DFT results

At the r2SCAN meta-GGA level, VFeCoPt (space group Pmmm, no. 47) (remark: doubtful) shows a Poisson's ratio (Hill average) of 0.237, a longitudinal speed of sound in a polycrystal of 5.411 km/s, a transverse speed of sound in a polycrystal of 3.179 km/s and an elastic Debye temperature of 448.1 K. According to GGA-PBEsol, full-Heusler Co2FeAl has a lattice constant a of 5.624 Å, a density of 7.494 g/cm³, a mean distance to the nearest neighbour of 2.435 Å, a shortest distance from Al to its first shell of neighbours of 2.435 Å and a longest distance from Al to its first shell of neighbours of 2.435 Å. Experimentally, Co2FeAl (Fm-3m) has a = 5.73 Å (polycrystal, X-ray diffraction). According to HSE06+D3(BJ), C12H8N2Se4 (space group P-1, no. 2) has a calculated smallest direct gap of 1.383 eV and a hole mass (harmonic mean over directions) of 1.171 m_e. At the GGA-PBEsol level, Sc4Pt2PdNi (space group R-3m, no. 166) (under 8 GPa) shows a volume of 16.0 Å³/atom. At the GGA-PBEsol level, Pt2NiZn (space group I4/mmm) (spins ferromagnetic) shows a spin polarisation near the Fermi level of -38.62 %, a shear modulus (Hill average) of 80.18 GPa, a Young's modulus (Hill average) of 215.0 GPa, an elastic constant C11 of 310.3 GPa, an elastic constant C12 of 190.7 GPa and an elastic constant C13 of 191.8 GPa. According to MACE-MPA-0 (machine-learned potential), RuCo6 (space group C2/m) (+0.5% biaxial strain in the (100) plane) has a volume of 11.5 Å³/atom. According to GGA-PBEsol, MgMn5Te6 (space group P3m1, no. 156) has a largest spin moment on one atom of 4.210 μB. According to SG4, BaSrCdLaTe4 (space group Imma, no. 74) (50% unlike-species pairs, Imma ordering) (remark: doubtful: the average over energy may be far from the value at the Fermi level itself, and can even change the other way) has a density of states within about 0.4 eV of the Fermi level of 0.472 states/eV per atom. According to MS-PBEl, PtMoO4 (space group P2/c) has a density of states within about 0.4 eV of the Fermi level of 0.392 states/eV per atom. At the r2SCAN meta-GGA level, Zn6S2Te3Se (space group P1) shows a volume of 24.3 Å³/atom. According to HSE06+D3(BJ), Au2AlGaSe4 (space group I222) has a calculated band gap of 1.58 eV. At the r2SCAN meta-GGA level, Hf5Al (space group P-62m, no. 189) (fixed Ti5Al cell) shows a mean distance to the nearest neighbour of 2.822 Å and a mean distance from the Hf site to its 12 nearest neighbours of 2.885 Å. At the N12 level, Zr3VO (space group Cmcm, no. 63) (spin polarization neglected) (remark: doubtful: it includes the strain energy of another functional's geometry) shows an energy relative to the ferromagnetic start of 8.65 meV per V atom. At the optB88-vdW level, PtCu2Al3 (space group P4/mmm, no. 123) shows a calculated band gap of 0.00 eV. According to PET-MAD-S 1.6 (machine-learned potential), Bi2Te3-type In2Te3 (space group R-3m, no. 166) (remark: doubtful: it includes the strain energy of another functional's geometry) has an energy relative to the F-43m structure of 31.59 meV/atom. At the HSE06 hybrid DFT level, PNi2GaO6 (space group R3, no. 146) shows an electron effective mass of 0.40 m_e. At the GGA-PBEsol level, K3Ba6SbP2O3 (space group C2/m, no. 12) shows an electron effective mass of 0.20 m_e. At the HSE06 hybrid DFT level, YAl (space group Cmcm, no. 63) (remark: doubtful: it relaxed to a cell whose proportions differ from the given one's by over 8%) shows a density of states within about 0.2 eV of the Fermi level of 0.773 states/eV per atom, a mean Fermi velocity of 3.848 10⁵ m/s, a shear modulus (Hill average) of 23.39 GPa, a Young's modulus (Hill average) of 58.40 GPa, a Poisson's ratio (Hill average) of 0.249 and a longitudinal speed of sound in a polycrystal of 4.258 km/s. At the LAK level, GeWSSe3 (space group Pm, no. 6) (fixed SnWSSe3 cell) shows a density of states within about 0.2 eV of the Fermi level of 0.198 states/eV per atom. According to GGA-PBEsol, NbW2CoAl2 (space group Pmma, no. 51) has a lowest optical phonon at the zone centre (negative if imaginary) of 24.46 cm⁻¹. According to GGA-PBEsol, Ba2SrRuS6 (space group I4/m, no. 87) (under 3 GPa) has a volume of 23.0 Å³/atom. According to r2SCAN+D3(BJ), 1T-NbSe2 (space group P-3m1, no. 164) has a density of states within about 0.2 eV of the Fermi level of 0.596 states/eV per atom, a mean Fermi velocity of 4.573 10⁵ m/s, a shear modulus (Hill average) of 30.13 GPa, a Young's modulus (Hill average) of 73.37 GPa, an elastic constant C11 of 137.3 GPa and an elastic constant C12 of 28.90 GPa. According to vdW-DF2, NaBa4Ta3O12 (space group Im-3m, no. 229) (remark: doubtful: it includes the strain energy of another functional's geometry) has a formation energy of -3.26 eV/atom. According to r2SCAN meta-GGA, Mn3Al5 (space group Cmmm, no. 65) (under biaxial strain of -0.75% in the (001) plane) has a calculated band gap of 0.00 eV.